First-principles data

formula & space group & system & expt. & theory & remark & result \\
\hline
ordered Zr0.5Ti1.5B & P-1 & +0.75% biaxial strain in the (100) plane & - & PET-MAD-S 1.6 (machine-learned potential) & - & average volume per atom 14 A^3/atom \\
Au9In4 & P-43m & +3% biaxial strain in the (001) plane, other dimensions held & - & BEEF-vdW & - & density of electronic states g(E) within roughly 0.4 eV on either side of the Fermi level 0.309 states/eV per atom; energy relative to the unstrained structure 16.54 meV/atom; average of the two in-plane principal stresses (tension taken as positive) 3.840 GPa \\
YTi3N4 & P6_3/mmc & - & - & DFT-HSE06 & - & average volume per atom 10 A^3/atom \\
Mn7Ni & Im-3m & - & - & DFT-r2SCAN & doubtful & average volume per atom 15 A^3/atom \\
Y2Cu2Se & P-6m2 & - & - & DFT-HSE06 & - & ΔE_f -0.9 eV atom⁻¹ \\
Sr2CaRuO6 & I4/m & -1.6% biaxial strain in the (001) plane & - & MACE-MPA-0 (machine-learned potential) & - & average volume per atom 14 A^3/atom \\
AlB2As3 & P6_3mc & - & - & DFT (LDA) & doubtful: the gap is so narrow that the bands may be crossed or inverted & calculated energy band gap 0.1 eV \\
SrPd2Sn2 & P4/nmm & - & - & DFT-HSE06 & - & ΔE_f -0.8 eV atom⁻¹ \\
NaLiB2C2 & P-6m2 & +2% uniaxial strain along [0001] & - & HSE06@PBE & - & calculated energy band gap 1.7 eV \\
CFN & Pmmn & at 1.5 GPa & - & rVV10 & - & harmonic mean of the directional hole effective masses 1.625 m₀ \\
CO2 & P4_2/mnm & at 0.5 GPa & CO2 (Pa-3) at ambient pressure: volume = 14.82 Å³/atom (150 K, diffraction) & HSE06+D3 & - & average volume per atom 14 A^3/atom \\
C4H9NO2Te & P-1 & - & - & HSE06+D3 & - & calculated energy band gap 3.6 eV \\
MnHg3Se4 & P-43m & spins alternating (001) planes & - & DFT-HSE06 & - & calculated energy band gap 0.7 eV \\
VSe2 & R3m & - & - & HSE06+D3(BJ) & - & magnetic moment 0.4 μ_B/atom \\
TlF & P6_3/mmc & - & TlF (α): formation enthalpy = -77.8 kcal/mol (298 K) & PET-MAD-S 1.6 (machine-learned potential) & doubtful: it includes the strain energy of another functional's geometry & ΔE_f -1.8 eV atom⁻¹ \\
BaOsF6 & R-3m & at 10 GPa & - & DFT-HSE06 & - & unit cell dimension a 7.257 angstrom; c 6.963 angstrom; density 6.926 g/cm³; average distance from each atom to its closest neighbor 2.012 angstrom; distance from barium to the closest atom in its first coordination shell 2.657 angstrom; d_max from Ba to its first coordination shell 2.786 angstrom \\